DFT results

| compound | space group | system | theory | remark | result | lab value |
|---|---|---|---|---|---|---|
| (11-20) intermetallic Ag2Al5 surface | R-3m, #166 | film thickness 7.2 Å | DFT-PBEsol | - | average DOS within approximately ±0.2 eV of the Fermi level 0.348 states/eV per atom | - |
| zinc-blende CuCl | F-43m | (110) surface, 11.2 Å film | DFT (LDA) | doubtful: it includes the strain energy of another functional's geometry | surface energy γ 0.09 J/m² | - |
| B20 MnSi | - | - | DFT-PBEsol | - | volume per atom 11.2 A^3/atom | volume = 11.82 Å³/atom (diffraction) |
| CsC8 | P6/mmm | - | DFT-PBEsol | - | E_form -0.10 eV atom⁻¹ | CsC8 (phase not stated): formation enthalpy = -84.5 kJ/mol (from graphite and excess metal) |